According to DFT (r2SCAN), FeNbTe (F-43m, #216) has a density of 8.69 g/cm³, an energy above competing phases of 448 meV/atom, a cohesive energy of 4.37 eV/atom and a states at Fermi level of 0.80 per eV per atom.
At the r²SCAN+rVV10 level, Hf2GeO5 (P21/c) (no spin) shows an energy of formation of -3.19 eV/atom.
According to hybrid DFT (HSE06), SiN2 (Pa-3, #205) has a calculated band gap of 6.76 eV.
According to r²SCAN+rVV10, MnFeSnSe3 (P2_1/m, #11) has a net moment of 0.00 μB/atom.
At the DFT (r2SCAN) level, kyanite (Al2SiO5) shows a volume of 9.2 Å³/atom. In experiments on it, the volume is 9.17 Å³/atom (298 K, diffraction).
At the r²SCAN+rVV10 level, FeCuAsI (Cm, #8) shows a volume of 22.6 Å³/atom.
According to PET-MAD, harmonic, on a structure that the potential relaxed and DFT didn't, SnMo3SiN5 (P-1, #2) has a lowest optical phonon at Γ (negative if imaginary) by a learned potential of 4 cm⁻¹, a highest phonon at Γ without the LO shift by a learned potential of 963 cm⁻¹, a lowest phonon among the waves that double the cell (negative if imaginary) by a learned potential of 2 cm⁻¹, a most imaginary phonon (negative, or 0 if there is none) by a learned potential of 0 cm⁻¹, a top of the phonon spectrum by a learned potential of 1004 cm⁻¹ and a mean phonon frequency by a learned potential of 412 cm⁻¹.
According to hybrid DFT (HSE06), Zn3CoO4 (P3m1, #156) has a largest atomic moment of 2.49 μB, a magnetisation of 0.00 T and a lead of parallel spins over the best other order of -44 meV per magnetic atom.
At the DFT (r2SCAN) level, Cu2Mo2O5 (P2/m) shows a density of 5.83 g/cm³, an energy above competing phases of 79 meV/atom, a cohesive energy of 5.26 eV/atom and a states at Fermi level of 0.24 per eV per atom.
According to hybrid DFT (HSE06), hieratite (K2SiF6) has a calculated least direct gap of 9.92 eV. Measurements on it find an optical gap of 9.6 eV (powder, 7.3 K, exciton peak in synchrotron VUV luminescence excitation spectrum).
According to r²SCAN+rVV10, yellow-phase RbPbI3 has a volume of 44.0 Å³/atom.
At the hybrid DFT (HSE06) level, Pr2MgCrO6 (P-1) shows a volume of 11.5 Å³/atom.
According to DFT (r2SCAN), FeAlB (I4_1/amd, #141) has a largest atomic moment of 1.57 μB, a magnetisation of 0.58 T, a size of the spin polarisation at Fermi level of 22 % and a lead of parallel spins over the best other order of 45 meV per magnetic atom.
At the DFT (r2SCAN) level, Nb2Mn(213) surface (I4/mmm, #139) (spin-paired calculation) shows a surface energy of 2.78 J/m2.
At the DFT (r2SCAN) level, Fe2Rh3Si (R-3m, #166) shows a shear modulus of 87 GPa and a Young's modulus of 229 GPa.
At the DFT (r2SCAN) level, BaAl2O3(TeO3) (Pm, #6) shows a volume of 14.9 Å³/atom.